Simulation summary

formula, space group, system, method, volume [Å³ per atom], observed
Zr2HfS6, "P-3m1, no. 164", -3.6% biaxial strain in the (10-10) plane, PET-MAD-S 1.6 (machine-learned potential), 18.6, -
L10 FeNi, -, -, DFT-PBE, 11.3, volume 11.49 Å³/atom (diffraction)
ZnMgO2, "R-3m, no. 166", -1.2% uniaxial strain along [0001], MACE-MPA-0 (machine-learned potential), 9.8, -
InSb-I, -, +0.8% uniaxial strain along [111], CHGNet 0.3.0+D3(BJ) (machine-learned potential), 35.2, unstrained InSb (F-43m): volume 33.98 Å³/atom (diffraction)
SnPbTe2, "P4/mmm, no. 123", +0.8% uniaxial strain along [001], DFT-PBEsol, 32.6, -
Al2BeCSi, "P3m1, no. 156", at 3 GPa, DFT (r2SCAN), 14.2, -
2H-WTe2, -, -, r2SCAN+rVV10, 25.8, -
CaCo2As2, I4/mmm, -, PET-OMat-S (machine-learned potential), 16.5, -
ZrO2, Pca21, -, DFT-PBEsol, 11.2, volume 11.28 Å³/atom (diffraction)
Ga3Er, "Pm-3m, no. 221", at 10 GPa, MACE-MPA-0 (machine-learned potential), 17.3, Ga3Er (Pm-3m) at ambient pressure: volume 18.67 Å³/atom (diffraction)
CrTi2Hf2N5, "I4mm, no. 107", -, DFT-PBEsol, 10.1, -
antiperovskite Ca3SnO, Pm-3m, -1.5% biaxial strain in the (001) plane, optB86b-vdW, 21.6, unstrained Ca3SnO (Pm-3m): volume 22.59 Å³/atom (diffraction)
GaCuSSe, "Cc, no. 9", -, PET-OMat-S (machine-learned potential), 20.8, -
Pt2Si, P63/mmc, -, PET-OMat-S (machine-learned potential), 15.2, Pt2Si (I4/mmm): volume 15.49 Å³/atom (diffraction)
ZnMgSe2, "Pmn2_1, no. 31", -, DFT-PBEsol, 24.3, -
wurtzite InN, P63mc, +2% biaxial strain in the (0001) plane, MACE-MPA-0 (machine-learned potential), 16.6, unstrained InN (P63mc): volume 15.39 Å³/atom (diffraction)
BiPd2Co3As, "Fd-3m, no. 227", -, DFT-PBE, 15.4, -
AlScY2N4, "I4/mmm, no. 139", -, DFT-PBE, 12.7, -
MnNaP, "P4/nmm, no. 129", -, MACE-MPA-0 (machine-learned potential), 17.1, -
L10 PdFe, "P4/mmm, no. 123", -, MACE-MPA-0 (machine-learned potential), 14.0, -
cubic perovskite NbKO3, -, +1.5% biaxial strain in the (001) plane, CHGNet 0.3.0 (machine-learned potential), 13.7, unstrained NbKO3 (P4mm): volume 12.98 Å³/atom (diffraction)
MnCoCTe, "Pmn2_1, no. 31", -, MACE-MPA-0 (machine-learned potential), 13.9, -
Ir2GeSi, "P2_1/m, no. 11", -, MACE-MPA-0 (machine-learned potential), 15.1, -
InGa2B3N6, P3m1, -, DFT-PBE, 9.4, -
ScTaPd6, P4/mmm, -, DFT-PBEsol, 15.1, -
MnNa4N2S, "P4/mmm, no. 123", -, DFT-PBEsol, 15.1, -
GeSiN2O, "Cc, no. 9", -1% uniaxial strain along [010], DFT-PBEsol, 12.8, -
Rb2SbNbO6, "Fm-3m, no. 225", -, PET-OMAD-S (machine-learned potential), 13.1, -
rock-salt TiN, "Fm-3m, no. 225", -1.5% biaxial strain in the (001) plane, PET-OMAD-S (machine-learned potential), 9.1, unstrained TiN (Fm-3m): volume 9.49 Å³/atom (diffraction)
SiGe, "R-3m, no. 166", -, DFT (LDA), 20.8, -
Ga3PAs2, "Imm2, no. 44", -, PET-OMat-S (machine-learned potential), 22.8, -
Sr2SeSO2, "Cc, no. 9", +3% biaxial strain in the (001) plane, DFT-PBEsol, 21.6, -